Relaxed structures from a DFT study of Zn on In's site in InN (P63mc)

They can include metastable forms and reference structures, such as a clean host or a free molecule. Learned potentials proposed many of the starting structures, and made any amorphous part.

A periodic cell (In35N36Zn, charge -1), relaxed in r2SCAN with forces of up to 0.21 eV/Å left:
72
Lattice="10.6423 0 0 5.3212 9.2165 0 0 0 11.4437" pbc="T T T"
N 10.644 2.043 2.054
N 3.553 2.047 2.157
N 7.094 2.046 2.156
N 5.325 5.119 2.166
N 8.871 5.118 2.155
N 12.421 5.119 2.157
N 7.098 8.187 2.155
N 10.644 8.19 2.159
N 14.19 8.187 2.158
In 1.746 1.039 2.798
In 5.323 1.024 2.843
In 8.901 1.039 2.8
In 3.547 4.093 2.846
In 7.102 4.091 2.845
In 10.646 4.056 2.798
In 5.324 7.172 2.846
In 8.867 7.164 2.841
In 12.419 7.164 2.843
N 1.782 1.028 4.988
N 5.33 1.028 5.021
N 8.879 1.028 4.989
N 3.555 4.099 5.022
N 7.106 4.098 5.021
N 10.652 4.096 4.987
N 5.33 7.175 5.022
N 8.876 7.171 5.019
N 12.426 7.17 5.021
In 3.547 2.046 5.71
In 7.114 2.045 5.71
In 10.652 2.051 5.693
In 5.332 5.125 5.708
In 8.889 5.118 5.709
In 12.415 5.118 5.71
In 7.105 8.209 5.71
In 10.651 8.195 5.711
In 14.197 8.209 5.71
N 10.644 2.046 7.849
N 3.54 2.041 7.883
N 7.106 2.04 7.883
N 5.324 5.12 7.878
N 8.881 5.112 7.883
N 12.408 5.113 7.884
N 7.096 8.204 7.884
N 10.643 8.19 7.883
N 14.19 8.203 7.884
In 1.75 1.039 8.625
In 5.322 1.025 8.576
In 8.893 1.037 8.625
In 3.548 4.094 8.572
In 7.099 4.093 8.572
In 10.644 4.065 8.624
In 5.322 7.171 8.572
In 8.866 7.164 8.577
In 12.42 7.165 8.578
N 5.328 1.035 10.747
N 3.563 4.103 10.739
N 7.1 4.101 10.74
N 5.33 7.17 10.74
N 8.87 7.167 10.748
N 12.431 7.166 10.749
N 1.704 1.079 10.783
N 8.952 1.072 10.782
N 10.656 4.002 10.782
In 3.518 2.048 11.424
In 7.141 2.045 11.424
Zn 10.648 2.049 11.439
In 5.332 5.127 11.435
In 8.904 5.091 11.422
In 12.402 5.091 11.423
In 7.089 8.236 11.423
In 10.65 8.195 11.428
In 14.212 8.233 11.425

A periodic cell (In35N36Zn, charge +1), relaxed in r2SCAN with forces of up to 0.24 eV/Å left:
72
Lattice="10.6423 0 0 5.3212 9.2165 0 0 0 11.4437" pbc="T T T"
N 10.641 2.046 2.027
N 3.546 2.046 2.144
N 7.091 2.048 2.143
N 8.862 5.121 2.142
N 12.414 5.119 2.144
N 7.093 8.184 2.143
N 10.64 8.191 2.149
N 14.188 8.188 2.144
N 5.315 5.116 2.153
In 1.739 1.03 2.792
In 5.317 1.02 2.84
In 8.89 1.034 2.797
In 3.537 4.089 2.845
In 7.093 4.093 2.841
In 10.632 4.06 2.793
In 5.317 7.167 2.842
In 8.863 7.163 2.84
In 12.411 7.164 2.84
N 1.775 1.026 4.974
N 5.326 1.028 5.013
N 8.875 1.028 4.976
N 3.547 4.096 5.016
N 7.1 4.096 5.013
N 10.646 4.095 4.974
N 5.325 7.172 5.013
N 8.873 7.17 5.013
N 12.422 7.171 5.013
In 3.542 2.043 5.7
In 7.112 2.047 5.701
In 10.651 2.052 5.682
In 5.327 5.123 5.698
In 8.884 5.118 5.698
In 12.409 5.118 5.7
In 7.101 8.206 5.699
In 10.648 8.196 5.705
In 14.196 8.207 5.701
N 10.64 2.045 7.838
N 3.532 2.036 7.877
N 7.102 2.038 7.877
N 5.315 5.115 7.869
N 8.874 5.11 7.873
N 12.4 5.112 7.877
N 7.09 8.2 7.874
N 10.638 8.189 7.876
N 14.185 8.201 7.877
In 1.743 1.03 8.608
In 5.317 1.021 8.563
In 8.89 1.034 8.602
In 3.538 4.09 8.558
In 7.091 4.091 8.557
In 10.634 4.064 8.607
In 5.316 7.165 8.558
In 8.86 7.162 8.562
In 12.413 7.164 8.564
N 5.328 1.035 10.737
N 3.55 4.099 10.727
N 7.095 4.103 10.727
N 5.326 7.166 10.728
N 8.868 7.169 10.736
N 12.428 7.17 10.738
N 1.688 1.075 10.773
N 8.962 1.078 10.768
N 10.644 3.997 10.772
In 3.519 2.052 11.42
In 7.14 2.058 11.418
Zn 10.656 2.06 11.436
In 5.327 5.125 11.428
In 8.895 5.1 11.416
In 12.402 5.096 11.42
In 7.088 8.227 11.417
In 10.648 8.197 11.423
In 14.218 8.228 11.419

A periodic cell (In35N36Zn, atomic moments summing to 0.8 μB), relaxed in r2SCAN with forces of up to 0.24 eV/Å left:
72
Lattice="10.6423 0 0 5.3212 9.2165 0 0 0 11.4437" pbc="T T T"
Zn 10.665 2.063 0
N 10.651 2.05 2.04
N 8.873 5.126 2.15
N 3.557 2.051 2.152
N 7.101 2.053 2.151
N 5.327 5.122 2.161
N 12.425 5.125 2.151
N 7.104 8.19 2.151
N 10.651 8.196 2.157
N 14.198 8.193 2.151
In 1.75 1.037 2.801
In 5.329 1.027 2.847
In 8.903 1.041 2.804
In 3.548 4.096 2.849
In 7.106 4.098 2.846
In 10.645 4.065 2.799
In 5.329 7.175 2.847
In 8.874 7.17 2.845
In 12.424 7.17 2.846
N 1.786 1.033 4.984
N 5.336 1.035 5.021
N 8.884 1.033 4.987
N 3.558 4.102 5.021
N 7.111 4.103 5.019
N 10.656 4.101 4.982
N 5.336 7.179 5.019
N 8.882 7.176 5.018
N 12.433 7.175 5.019
In 3.552 2.05 5.708
In 7.12 2.053 5.708
In 10.659 2.058 5.688
In 5.336 5.129 5.703
In 8.894 5.125 5.705
In 12.419 5.123 5.707
In 7.111 8.213 5.706
In 10.658 8.201 5.709
In 14.206 8.212 5.707
N 10.649 2.051 7.846
N 3.544 2.043 7.885
N 7.112 2.045 7.885
N 5.326 5.122 7.874
N 8.885 5.118 7.88
N 12.412 5.117 7.883
N 7.101 8.208 7.881
N 10.65 8.196 7.881
N 14.196 8.208 7.884
In 1.755 1.039 8.614
In 5.328 1.028 8.57
In 8.901 1.041 8.609
In 3.551 4.098 8.564
In 7.102 4.1 8.564
In 10.646 4.072 8.613
In 5.328 7.172 8.564
In 8.872 7.17 8.569
In 12.425 7.17 8.569
N 5.338 1.04 10.745
N 3.561 4.104 10.735
N 7.105 4.109 10.734
N 5.337 7.172 10.735
N 8.878 7.175 10.742
N 12.438 7.176 10.744
N 1.702 1.081 10.778
N 8.967 1.081 10.776
N 10.654 4.005 10.776
In 3.527 2.057 11.427
In 7.148 2.064 11.426
In 5.336 5.131 11.435
In 8.906 5.105 11.422
In 12.41 5.1 11.425
In 7.098 8.234 11.423
In 10.658 8.201 11.43
In 14.227 8.232 11.426

A periodic cell (In69N70Zn, charge +1), relaxed in r2SCAN with forces of up to 0.11 eV/Å left:
140
Lattice="10.6423 6.1444 -5.7219 3.5474 12.2887 5.7219 12.4161 -3.0722 5.7219" pbc="T T T"
N 10.644 8.194 -3.664
N 8.873 5.123 -3.567
N 12.419 5.117 -3.568
In 7.098 4.103 -2.877
In 10.645 4.097 -2.878
In 8.894 7.189 -2.914
In 12.387 7.183 -2.918
N 1.687 1.071 -0.671
N 7.097 4.097 -0.707
N 10.647 4.089 -0.705
N 14.201 4.092 -0.701
N 17.765 4.105 -0.698
N 8.872 7.171 -0.728
N 12.413 7.168 -0.731
N 15.966 7.167 -0.708
N 10.64 10.239 -0.73
N 14.191 10.242 -0.711
N 12.418 13.317 -0.708
In 3.501 2.04 -0.02
In 7.087 2.046 -0.018
In 10.648 2.04 -0.009
In 14.185 2.042 -0.007
In 5.32 5.117 -0.017
In 8.875 5.124 -0.025
In 12.422 5.124 -0.024
In 15.978 5.121 -0.013
In 19.567 5.125 -0.018
In 7.101 8.196 -0.026
In 10.645 8.194 -0.026
In 14.186 8.19 -0.03
In 17.741 8.192 -0.018
In 8.873 11.268 -0.024
In 12.412 11.262 -0.03
In 15.966 11.266 -0.021
In 14.194 14.341 -0.018
N 8.87 5.121 2.149
N 7.095 8.196 2.148
N 10.642 8.193 2.149
N 14.186 8.189 2.143
N 8.869 11.265 2.149
N 12.411 11.265 2.143
N 15.962 11.265 2.149
N 5.328 -1.028 2.158
N 3.549 2.048 2.151
N 7.093 2.046 2.152
N 10.651 2.039 2.162
N 14.177 2.037 2.165
N 17.734 2.047 2.157
N 1.772 5.119 2.152
N 5.32 5.121 2.153
N 12.415 5.122 2.151
N 15.959 5.115 2.16
N 19.51 5.124 2.154
N 17.732 8.191 2.153
N 21.282 8.198 2.155
N 19.513 11.267 2.152
N 10.637 14.34 2.158
N 14.185 14.336 2.152
N 17.739 14.339 2.152
In 5.316 1.023 2.843
In 8.868 1.023 2.847
In 15.958 1.02 2.848
In 3.542 4.093 2.841
In 7.095 4.095 2.842
In 10.643 4.089 2.844
In 14.183 4.088 2.847
In 17.741 4.098 2.844
In 23.051 7.137 2.806
In 5.32 7.171 2.842
In 8.867 7.17 2.844
In 12.414 7.169 2.846
In 15.958 7.168 2.844
In 19.509 7.172 2.843
In 7.089 10.248 2.845
In 10.64 10.242 2.846
In 14.185 10.239 2.832
In 17.738 10.241 2.836
In 21.284 10.241 2.846
In 8.858 13.313 2.849
In 12.412 13.311 2.845
In 15.963 13.315 2.837
In 19.51 13.313 2.848
In 17.738 16.387 2.847
In 12.411 0.991 2.891
N 10.732 -1.993 5.048
N 8.867 1.027 5.014
N 15.964 1.021 5.016
N 7.097 4.096 5.011
N 10.648 4.077 5.017
N 14.182 4.07 5.021
N 17.737 4.095 5.016
N 5.323 7.17 5.011
N 8.87 7.167 5.015
N 12.418 7.166 5.019
N 15.959 7.164 5.018
N 19.507 7.175 5.015
N 3.553 10.241 5.015
N 10.643 10.242 5.018
N 14.19 10.24 5
N 17.737 10.24 5.003
N 7.083 10.251 5.017
N 21.289 10.252 5.019
N 8.851 13.318 5.019
N 12.414 13.311 5.017
N 15.965 13.311 5.004
N 19.517 13.315 5.023
N 23.084 13.335 5.025
N 12.41 0.924 5.052
Zn 12.43 -1.019 5.731
In 10.668 2.012 5.703
In 14.165 2.003 5.704
In 8.875 5.114 5.703
In 12.415 5.114 5.708
In 15.958 5.111 5.704
In 7.095 8.2 5.703
In 10.643 8.193 5.711
In 14.19 8.201 5.713
In 17.733 8.199 5.712
In 5.309 11.308 5.702
In 8.864 11.267 5.707
In 12.423 11.261 5.712
In 15.963 11.263 5.697
In 19.504 11.262 5.714
In 23.067 11.278 5.708
In 21.295 14.343 5.708
In 24.868 14.386 5.704
N 15.964 11.263 7.85
N 12.416 5.128 7.88
N 15.959 5.12 7.874
N 10.643 8.194 7.883
N 14.192 8.207 7.884
N 17.733 8.204 7.882
N 12.429 11.26 7.883
N 19.497 11.26 7.884
In 14.184 4.092 8.566
In 12.422 7.178 8.574
In 15.963 7.171 8.569
In 10.652 10.244 8.574
In 14.215 10.258 8.61
In 17.711 10.253 8.615

A periodic cell (In69N70Zn, atomic moments summing to 0.8 μB), relaxed in r2SCAN:
140
Lattice="10.6423 6.1444 -5.7219 3.5474 12.2887 5.7219 12.4161 -3.0722 5.7219" pbc="T T T"
N 10.645 8.192 -3.66
N 8.871 5.122 -3.566
N 12.419 5.116 -3.567
In 7.097 4.103 -2.876
In 10.645 4.097 -2.878
In 8.896 7.188 -2.914
In 12.387 7.182 -2.917
N 1.69 1.069 -0.671
N 7.096 4.097 -0.706
N 10.647 4.089 -0.705
N 14.201 4.092 -0.7
N 17.763 4.105 -0.697
N 8.871 7.17 -0.727
N 12.413 7.167 -0.729
N 15.966 7.167 -0.706
N 10.639 10.239 -0.729
N 14.191 10.242 -0.71
N 12.417 13.317 -0.707
In 3.499 2.039 -0.019
In 7.086 2.047 -0.017
In 10.647 2.041 -0.009
In 14.184 2.042 -0.007
In 5.318 5.116 -0.016
In 8.874 5.124 -0.026
In 12.421 5.123 -0.024
In 15.977 5.121 -0.013
In 19.566 5.125 -0.018
In 7.1 8.195 -0.026
In 10.644 8.193 -0.028
In 14.185 8.189 -0.031
In 17.741 8.191 -0.017
In 8.873 11.268 -0.025
In 12.411 11.262 -0.03
In 15.966 11.266 -0.021
In 14.192 14.343 -0.017
N 8.87 5.12 2.149
N 7.094 8.197 2.149
N 10.642 8.193 2.148
N 14.186 8.189 2.144
N 8.868 11.266 2.149
N 12.41 11.265 2.143
N 15.962 11.265 2.15
N 5.328 -1.028 2.158
N 3.55 2.047 2.153
N 7.094 2.046 2.153
N 10.65 2.039 2.16
N 14.177 2.037 2.165
N 17.733 2.046 2.158
N 1.772 5.12 2.153
N 5.32 5.121 2.155
N 12.415 5.12 2.151
N 15.959 5.114 2.161
N 19.51 5.123 2.155
N 17.732 8.19 2.154
N 21.282 8.197 2.155
N 19.513 11.267 2.152
N 10.636 14.339 2.159
N 14.185 14.336 2.153
N 17.74 14.338 2.153
In 5.316 1.023 2.844
In 8.87 1.022 2.847
In 15.957 1.019 2.85
In 3.542 4.093 2.84
In 7.096 4.094 2.842
In 10.643 4.088 2.844
In 14.183 4.086 2.848
In 17.743 4.097 2.844
In 23.052 7.135 2.806
In 5.32 7.171 2.842
In 8.867 7.169 2.843
In 12.415 7.168 2.844
In 15.959 7.167 2.844
In 19.511 7.171 2.842
In 7.088 10.248 2.846
In 10.64 10.242 2.845
In 14.185 10.239 2.832
In 17.738 10.24 2.837
In 21.285 10.24 2.846
In 8.857 13.314 2.849
In 12.411 13.312 2.845
In 15.963 13.316 2.838
In 19.51 13.314 2.849
In 17.737 16.388 2.848
In 12.411 0.992 2.891
N 10.728 -1.994 5.047
N 12.409 0.927 5.05
N 8.867 1.027 5.015
N 15.964 1.02 5.017
N 7.097 4.096 5.013
N 10.647 4.078 5.017
N 14.183 4.07 5.021
N 17.737 4.095 5.017
N 5.322 7.17 5.012
N 8.869 7.167 5.015
N 12.418 7.166 5.018
N 15.959 7.164 5.018
N 19.507 7.175 5.016
N 3.552 10.241 5.016
N 10.642 10.242 5.018
N 14.189 10.24 5
N 17.737 10.241 5.004
N 7.083 10.251 5.018
N 21.288 10.253 5.019
N 8.851 13.318 5.02
N 12.414 13.311 5.017
N 15.965 13.311 5.004
N 19.517 13.315 5.023
N 23.083 13.334 5.025
Zn 12.43 -1.019 5.733
In 10.668 2.012 5.702
In 14.163 2.002 5.703
In 8.875 5.114 5.703
In 12.414 5.114 5.707
In 15.957 5.111 5.704
In 7.094 8.201 5.703
In 10.642 8.193 5.71
In 14.189 8.201 5.713
In 17.733 8.199 5.712
In 5.308 11.31 5.702
In 8.862 11.267 5.707
In 12.422 11.262 5.712
In 15.962 11.264 5.698
In 19.503 11.262 5.714
In 23.066 11.278 5.709
In 21.295 14.344 5.709
In 24.867 14.387 5.705
N 15.963 11.263 7.85
N 12.416 5.129 7.88
N 15.959 5.121 7.875
N 10.643 8.193 7.883
N 14.192 8.207 7.883
N 17.733 8.204 7.882
N 12.428 11.26 7.882
N 19.496 11.259 7.884
In 14.185 4.092 8.565
In 12.423 7.178 8.574
In 15.963 7.173 8.57
In 10.653 10.244 8.574
In 14.214 10.258 8.611
In 17.71 10.253 8.617

A periodic cell (In69N70Zn, charge -1), relaxed in r2SCAN:
140
Lattice="10.6423 6.1444 -5.7219 3.5474 12.2887 5.7219 12.4161 -3.0722 5.7219" pbc="T T T"
N 8.87 5.12 -3.563
N 12.418 5.117 -3.565
N 10.642 8.193 -3.645
In 7.099 4.1 -2.878
In 10.643 4.097 -2.878
In 8.9 7.187 -2.912
In 12.384 7.185 -2.915
N 1.7 1.067 -0.669
N 7.096 4.096 -0.705
N 10.645 4.092 -0.704
N 14.196 4.095 -0.703
N 17.757 4.103 -0.698
N 8.87 7.169 -0.721
N 12.414 7.168 -0.724
N 15.964 7.166 -0.707
N 10.641 10.238 -0.724
N 14.189 10.24 -0.707
N 12.414 13.314 -0.707
In 3.497 2.042 -0.02
In 7.086 2.047 -0.017
In 10.645 2.045 -0.007
In 14.187 2.046 -0.005
In 5.318 5.119 -0.016
In 8.871 5.125 -0.023
In 12.419 5.125 -0.022
In 15.975 5.118 -0.013
In 19.564 5.116 -0.017
In 7.1 8.192 -0.023
In 10.642 8.193 -0.027
In 14.185 8.187 -0.026
In 17.741 8.188 -0.017
In 8.874 11.265 -0.022
In 12.409 11.263 -0.026
In 15.963 11.264 -0.022
In 14.187 14.343 -0.017
N 14.187 8.191 2.148
N 12.413 11.264 2.149
N 15.962 11.265 2.149
N 5.326 -1.027 2.158
N 3.548 2.048 2.157
N 7.095 2.047 2.155
N 10.651 2.039 2.162
N 14.179 2.039 2.164
N 17.736 2.048 2.158
N 1.773 5.121 2.157
N 5.323 5.122 2.157
N 8.873 5.12 2.153
N 12.417 5.12 2.153
N 15.96 5.118 2.159
N 19.51 5.122 2.159
N 7.096 8.197 2.153
N 10.643 8.194 2.15
N 17.733 8.192 2.154
N 21.282 8.196 2.157
N 8.867 11.267 2.153
N 19.511 11.267 2.153
N 10.638 14.336 2.16
N 14.187 14.335 2.155
N 17.738 14.337 2.153
In 5.316 1.025 2.842
In 8.87 1.022 2.85
In 3.545 4.095 2.84
In 7.097 4.096 2.842
In 10.646 4.088 2.847
In 14.187 4.087 2.85
In 17.742 4.098 2.844
In 23.056 7.133 2.807
In 5.321 7.172 2.842
In 8.869 7.169 2.843
In 12.415 7.167 2.845
In 15.96 7.168 2.847
In 19.511 7.169 2.844
In 7.089 10.249 2.847
In 10.64 10.241 2.845
In 14.187 10.24 2.838
In 17.737 10.24 2.841
In 21.286 10.239 2.846
In 12.413 13.311 2.847
In 15.963 13.313 2.841
In 19.511 13.313 2.849
In 17.736 16.388 2.845
In 12.415 0.995 2.9
In 15.961 1.023 2.851
In 8.859 13.316 2.85
N 8.868 1.025 5.018
N 15.966 1.025 5.02
N 7.096 4.095 5.014
N 10.646 4.081 5.019
N 14.188 4.079 5.022
N 17.738 4.097 5.017
N 5.321 7.17 5.014
N 8.866 7.167 5.015
N 12.416 7.167 5.018
N 15.961 7.168 5.02
N 19.509 7.172 5.018
N 3.549 10.24 5.018
N 10.641 10.241 5.018
N 14.187 10.239 5.006
N 17.739 10.241 5.009
N 21.286 10.247 5.019
N 7.083 10.252 5.019
N 8.853 13.319 5.022
N 12.415 13.311 5.02
N 15.964 13.314 5.009
N 19.513 13.314 5.021
N 23.074 13.326 5.024
N 10.72 -2.003 5.054
N 12.416 0.937 5.053
Zn 12.42 -1.022 5.727
In 10.673 2.009 5.702
In 14.159 2.008 5.702
In 8.875 5.113 5.703
In 12.417 5.113 5.707
In 15.958 5.114 5.705
In 7.092 8.202 5.704
In 10.641 8.192 5.71
In 14.188 8.197 5.717
In 17.735 8.197 5.715
In 5.303 11.311 5.702
In 8.863 11.269 5.707
In 12.419 11.261 5.717
In 15.963 11.265 5.701
In 19.508 11.264 5.716
In 23.062 11.276 5.709
In 21.292 14.341 5.708
In 24.855 14.386 5.704
N 12.415 5.127 7.879
N 15.962 5.122 7.877
N 10.643 8.194 7.882
N 14.192 8.207 7.885
N 17.733 8.206 7.884
N 12.429 11.26 7.885
N 15.963 11.265 7.853
N 19.497 11.261 7.885
In 14.187 4.092 8.563
In 12.423 7.175 8.575
In 15.962 7.172 8.572
In 10.651 10.244 8.575
In 14.215 10.256 8.623
In 17.711 10.255 8.622

A periodic cell (In35N36Zn, charge +1), relaxed in HSE06 with forces of up to 0.24 eV/Å left:
72
Lattice="10.6423 0 0 5.3212 9.2165 0 0 0 11.4437" pbc="T T T"
N 3.544 2.048 2.142
N 10.637 2.048 2.054
N 7.09 2.051 2.143
N 8.863 5.123 2.144
N 12.414 5.12 2.144
N 7.094 8.187 2.144
N 10.642 8.193 2.147
N 14.189 8.189 2.145
N 5.316 5.118 2.151
In 1.742 1.03 2.8
In 5.317 1.021 2.84
In 8.885 1.032 2.806
In 3.538 4.092 2.843
In 7.094 4.096 2.842
In 10.632 4.064 2.801
In 5.319 7.168 2.842
In 8.864 7.165 2.839
In 12.411 7.165 2.84
N 1.772 1.025 4.981
N 5.323 1.027 5.011
N 8.871 1.024 4.985
N 3.547 4.095 5.013
N 7.099 4.096 5.012
N 10.643 4.093 4.983
N 5.324 7.17 5.012
N 8.871 7.169 5.011
N 12.421 7.168 5.012
In 3.541 2.045 5.698
In 7.106 2.048 5.7
In 10.647 2.051 5.687
In 5.324 5.122 5.697
In 8.881 5.119 5.699
In 12.41 5.117 5.699
In 7.1 8.203 5.699
In 10.646 8.195 5.7
In 14.195 8.201 5.701
N 10.638 2.045 7.846
N 3.534 2.04 7.875
N 7.099 2.041 7.877
N 5.316 5.116 7.868
N 8.874 5.114 7.874
N 12.402 5.112 7.876
N 7.091 8.199 7.873
N 10.64 8.19 7.872
N 14.186 8.198 7.877
In 1.749 1.03 8.598
In 5.317 1.021 8.56
In 8.886 1.031 8.595
In 3.541 4.092 8.555
In 7.093 4.094 8.556
In 10.636 4.069 8.601
In 5.319 7.166 8.556
In 8.864 7.165 8.561
In 12.413 7.164 8.561
N 5.328 1.033 10.735
N 3.551 4.097 10.726
N 7.098 4.102 10.727
N 5.328 7.165 10.728
N 8.871 7.17 10.734
N 12.428 7.168 10.736
N 1.706 1.063 10.761
N 8.94 1.063 10.761
N 10.645 4.015 10.763
In 3.522 2.052 11.42
In 7.136 2.059 11.421
Zn 10.658 2.058 11.44
In 5.328 5.124 11.427
In 8.897 5.104 11.418
In 12.406 5.097 11.422
In 7.092 8.224 11.417
In 10.65 8.196 11.423
In 14.219 8.22 11.422

A periodic cell (In35N36Zn, net moment 1 μB), relaxed in HSE06 with forces of up to 0.22 eV/Å left:
72
Lattice="10.6423 0 0 5.3212 9.2165 0 0 0 11.4437" pbc="T T T"
Zn 10.682 2.083 0.017
N 10.647 2.051 2.082
N 3.554 2.052 2.151
N 7.101 2.055 2.153
N 5.327 5.121 2.159
N 8.873 5.127 2.152
N 12.424 5.124 2.151
N 7.104 8.191 2.153
N 10.652 8.197 2.155
N 14.199 8.193 2.153
In 1.752 1.035 2.811
In 5.327 1.027 2.846
In 8.899 1.038 2.816
In 3.549 4.098 2.848
In 7.105 4.102 2.849
In 10.644 4.072 2.809
In 5.331 7.172 2.849
In 8.875 7.171 2.845
In 12.424 7.17 2.845
N 1.786 1.031 4.993
N 5.334 1.034 5.018
N 8.882 1.032 4.998
N 3.558 4.103 5.019
N 7.109 4.104 5.02
N 10.655 4.104 4.992
N 5.335 7.176 5.019
N 8.883 7.177 5.017
N 12.43 7.176 5.018
In 3.552 2.052 5.704
In 7.115 2.054 5.703
In 10.657 2.059 5.686
In 5.333 5.128 5.705
In 8.89 5.126 5.705
In 12.42 5.124 5.704
In 7.11 8.208 5.704
In 10.655 8.2 5.706
In 14.204 8.207 5.703
N 10.652 2.052 7.85
N 3.549 2.045 7.882
N 7.111 2.047 7.883
N 5.327 5.121 7.878
N 8.883 5.119 7.879
N 12.416 5.119 7.881
N 7.103 8.201 7.878
N 10.652 8.196 7.88
N 14.199 8.202 7.881
In 1.763 1.034 8.594
In 5.33 1.028 8.564
In 8.901 1.038 8.578
In 3.551 4.098 8.563
In 7.105 4.101 8.563
In 10.648 4.08 8.601
In 5.331 7.172 8.563
In 8.875 7.17 8.568
In 12.427 7.17 8.566
N 5.34 1.039 10.743
N 3.557 4.102 10.736
N 7.106 4.11 10.736
N 5.338 7.17 10.736
N 8.881 7.177 10.743
N 12.438 7.178 10.743
N 1.723 1.055 10.756
N 8.931 1.054 10.752
N 10.648 4.039 10.758
In 3.528 2.063 11.432
In 7.137 2.079 11.437
In 5.334 5.129 11.435
In 8.904 5.111 11.426
In 12.411 5.103 11.429
In 7.102 8.223 11.427
In 10.657 8.199 11.431
In 14.23 8.211 11.434

A periodic cell (In35N36Zn, charge -1), relaxed in HSE06 with forces of up to 0.16 eV/Å left:
72
Lattice="10.6423 0 0 5.3212 9.2165 0 0 0 11.4437" pbc="T T T"
N 10.644 2.044 2.08
N 3.554 2.047 2.157
N 7.094 2.046 2.157
N 5.324 5.119 2.163
N 8.87 5.119 2.156
N 12.421 5.119 2.156
N 7.098 8.188 2.156
N 10.644 8.19 2.159
N 14.191 8.187 2.157
In 1.747 1.039 2.804
In 5.323 1.024 2.843
In 8.899 1.038 2.805
In 3.547 4.092 2.845
In 7.101 4.092 2.844
In 10.645 4.06 2.803
In 5.324 7.171 2.844
In 8.868 7.164 2.842
In 12.42 7.164 2.842
N 1.781 1.028 4.994
N 5.33 1.028 5.021
N 8.878 1.028 4.995
N 3.555 4.099 5.021
N 7.105 4.098 5.02
N 10.651 4.097 4.994
N 5.33 7.174 5.02
N 8.876 7.17 5.02
N 12.425 7.17 5.02
In 3.547 2.046 5.709
In 7.113 2.046 5.709
In 10.651 2.052 5.698
In 5.33 5.125 5.707
In 8.888 5.118 5.709
In 12.415 5.119 5.709
In 7.104 8.208 5.709
In 10.651 8.195 5.71
In 14.198 8.207 5.709
N 3.543 2.042 7.882
N 7.103 2.041 7.882
N 10.644 2.045 7.855
N 5.324 5.119 7.877
N 8.879 5.114 7.882
N 12.412 5.114 7.881
N 7.098 8.2 7.882
N 10.644 8.19 7.881
N 14.191 8.199 7.882
In 1.755 1.036 8.62
In 5.322 1.025 8.579
In 8.89 1.034 8.619
In 3.547 4.093 8.572
In 7.099 4.093 8.572
In 10.645 4.07 8.62
In 5.323 7.17 8.572
In 8.868 7.165 8.58
In 12.42 7.165 8.578
N 5.329 1.034 10.748
N 3.561 4.102 10.74
N 7.101 4.101 10.74
N 5.33 7.17 10.74
N 8.87 7.167 10.749
N 12.43 7.167 10.748
N 1.721 1.067 10.773
N 8.934 1.061 10.771
N 10.654 4.026 10.772
In 3.519 2.046 11.423
In 7.14 2.045 11.423
Zn 10.648 2.051 11.441
In 5.331 5.126 11.431
In 8.903 5.094 11.423
In 12.401 5.094 11.422
In 7.091 8.234 11.423
In 10.65 8.195 11.426
In 14.211 8.231 11.423

A periodic cell (In35N36Zn, charge +1), relaxed in DD-RSH-CAM:
72
Lattice="10.6423 0 0 5.3212 9.2165 0 0 0 11.4437" pbc="T T T"
N 3.541 2.049 2.145
N 10.633 2.049 2.078
N 7.087 2.051 2.145
N 8.862 5.123 2.145
N 12.412 5.119 2.146
N 7.092 8.19 2.145
N 10.64 8.194 2.149
N 14.186 8.189 2.146
N 5.315 5.12 2.152
In 1.743 1.032 2.801
In 5.316 1.023 2.838
In 8.884 1.033 2.806
In 3.54 4.093 2.841
In 7.094 4.096 2.84
In 10.633 4.067 2.803
In 5.319 7.17 2.84
In 8.864 7.166 2.837
In 12.412 7.165 2.839
N 1.772 1.025 4.985
N 5.321 1.026 5.011
N 8.867 1.023 4.987
N 3.547 4.096 5.013
N 7.099 4.096 5.012
N 10.643 4.094 4.988
N 5.324 7.17 5.011
N 8.871 7.17 5.011
N 12.418 7.167 5.012
In 3.541 2.046 5.697
In 7.104 2.047 5.698
In 10.644 2.049 5.682
In 5.325 5.122 5.698
In 8.88 5.12 5.698
In 12.41 5.117 5.698
In 7.098 8.201 5.697
In 10.645 8.194 5.702
In 14.193 8.2 5.699
N 10.637 2.044 7.845
N 3.536 2.041 7.873
N 7.098 2.042 7.875
N 5.317 5.117 7.87
N 8.873 5.113 7.873
N 12.405 5.112 7.874
N 7.092 8.197 7.872
N 10.64 8.19 7.875
N 14.186 8.195 7.874
In 1.753 1.029 8.594
In 5.319 1.023 8.561
In 8.884 1.029 8.59
In 3.543 4.092 8.558
In 7.095 4.093 8.558
In 10.639 4.071 8.595
In 5.32 7.167 8.558
In 8.865 7.164 8.563
In 12.415 7.163 8.563
N 5.326 1.033 10.736
N 3.555 4.098 10.731
N 7.1 4.1 10.73
N 5.328 7.167 10.731
N 8.872 7.169 10.737
N 12.428 7.166 10.739
N 8.918 1.05 10.752
N 1.727 1.054 10.751
N 10.648 4.037 10.755
In 3.523 2.051 11.419
In 7.135 2.055 11.421
Zn 10.662 2.057 11.438
In 5.332 5.125 11.426
In 8.899 5.103 11.417
In 12.407 5.098 11.42
In 7.094 8.225 11.416
In 10.651 8.196 11.422
In 14.214 8.22 11.421
